Simulation summary

Cu8Al [No. 139], (110) surface plane, 10.8 Å slab
functional: DFT (PBEsol)
work function: 4.58 eV

MgHf2Ir3 [No. 123], (110) surface plane, 8.9 Å slab
functional: r2SCAN meta-GGA
calculated band gap: 0.00 eV

Au2Sn3 [P63/mmc], (0001) surface, 19.7 Å film
functional: r2SCAN meta-GGA
mean distance to the nearest neighbour: 2.831 Å
distance between the film's outermost nuclei: 18.15 Å
shortest distance between two atoms: 2.763 Å

La2Pd2O5 [P42/m]
functional: TASK
calculated smallest direct gap: 1.748 eV

TaNb2Mn3 [No. 123]
functional: HSE06 hybrid DFT
density of states within about 0.4 eV of the Fermi level: 0.225 states/eV per atom

Ti3GeO8 [P-4m2]
functional: HSE06 hybrid DFT
calculated widest gap near the Fermi level: 3.594 eV
calculated gap between filled and empty levels: 3.594 eV

Sr2CdTeO6 [C2/m], (010) surface, 8.6 Å film
functional: HSE06 hybrid DFT
calculated smallest direct gap: 2.859 eV
observed: bulk Sr2CdTeO6 (P21/c): band gap 3.8 eV (powder, diffuse reflectance)

Ti8N4O [No. 115], neutral vacant nitrogen site (site 1 of 3), 26-atom simulation cell
functional: TM
density of states within about 0.4 eV of the Fermi level: 0.640 states/eV per atom

PbMn2Br6 [No. 12], 2D sheet, 1L nanosheet
functional: HSE06+D3(BJ)
calculated band gap: 4.16 eV

Pb6Se5 [No. 12], (010) surface plane, 12.6 Å slab
functional: HSE06 hybrid DFT
remark: doubtful: this k-mesh is coarse for a metal
electron affinity: 3.95 eV

TiTaFeCo [F-43m]
functional: PBEsol+DMFT
largest lasting moment of a d shell in the paramagnet: 0.657 μB
largest instantaneous moment of a d shell: 1.786 μB

RuAgO4 [No. 2]
functional: r²SCAN+D3(BJ)-ATM
remark: doubtful: it includes the strain energy of another functional's geometry
formation energy: -0.62 eV per atom

La5PAs4 [Immm], (010) surface, 9.1 Å film
functional: r2SCAN meta-GGA
ionization energy: 3.79 eV

Sn4Bi2P [No. 166], (10-11) surface plane, 11.0 Å slab
functional: HSE06 hybrid DFT
calculated band gap: 0.00 eV

PtNi2Cu5 [No. 139], (100) surface plane, 9.0 Å slab
functional: DFT-LDA
work function: 5.18 eV

ScCuOS [No. 166], (11-20) surface plane, 9.0 Å slab
functional: HISS
electron affinity: 3.29 eV

LuScMn2Ru2Si4 [C222]
functional: PBEsol+DMFT
largest lasting moment of a d shell in the paramagnet: 2.556 μB
largest instantaneous moment of a d shell: 2.943 μB

Co2Ag3Cu [P3m1], (11-20) surface, 6.7 Å film
functional: r2SCAN meta-GGA
magnetic moment: 0.65 μB per atom

Bi4Si3O12 [No. 220], rhodium dopant on a silicon site, substituted fraction x = 1/6
functional: LMBJ
net spin moment of the cell: 1 μB
largest spin moment on one atom: 0.645 μB

NbSn2S4Se2 [C2/m], sheet, 3 layers
functional: HSE06+D3(BJ)
calculated band gap: 0.00 eV

AgCu [No. 166]
functional: r2SCAN meta-GGA
density of states within about 0.2 eV of the Fermi level: 0.272 states/eV per atom
mean Fermi velocity: 12.84 10⁵ m/s

Rb4Hg2O [No. 12]
functional: r2SCAN meta-GGA
volume: 38.9 Å³ per atom

NbCoAl5 [No. 123], iridium dopant on a cobalt site, substituted fraction x = 1/4
functional: HSE06 hybrid DFT
substitution energy: -1.59 eV

CaNi2 [No. 194], (10-10) surface plane, 4.3 Å slab
functional: r2SCAN meta-GGA
density of states within about 0.2 eV of the Fermi level: 0.702 states/eV per atom
spin polarisation near the Fermi level: -56.04 %
largest spin moment on one atom: 0.618 μB